DFT results

| formula | space group | experimental value | theory | bulk modulus [GPa] |
|---|---|---|---|---|
| ZrRhSn | P$\bar{6}$2c | - | r²SCAN | 155 |
| CsIn2SbAs | Pmmn | - | r²SCAN+rVV10 | 24 |
| TlNbSe$_3$ | P2$_1$2$_1$2$_1$ | - | r²SCAN+rVV10 | 35 |
| YIn5N6 | P31m | - | r²SCAN | 135 |
| ThReCo | Imma | - | r²SCAN | 148 |
| Mg$_6$(NO$_3$)(OH)$_7$F$_4$ | P2$_1$ | - | r²SCAN+rVV10 | 49 |
| TlSbO$_2$ | C2/c | - | r²SCAN | 20 |
| K2AgAlSb2 | Ibam | - | r²SCAN | 26 |
| scheelite-type BaMoO$_4$ | - | bulk modulus = 56 GPa (scheelite, high-pressure synchrotron powder X-ray diffraction) | r²SCAN | 63 |
| Ra$_3$Bi$_4$O$_{12}$ | Cmmm | - | GGA-PBEsol | 113 |
| TiPdPb | I$\bar{4}$c2 | - | r²SCAN | 107 |
| CsGa$_5$Sb$_6$ | P4$_2$/nnm | - | r²SCAN+rVV10 | 38 |
| K2Ca6Si4O15 | P2/c | - | r²SCAN | 99 |
| La$_3$ThSi$_8$ | P6/mmm | - | r²SCAN | 90 |
| Hf$_8$C$_2$O | C2/m | - | r²SCAN | 154 |
| ordered Hf$_2$BeGe$_{0.5}$Si$_{0.5}$Te | Pmm2 | - | r²SCAN+rVV10 | 67 |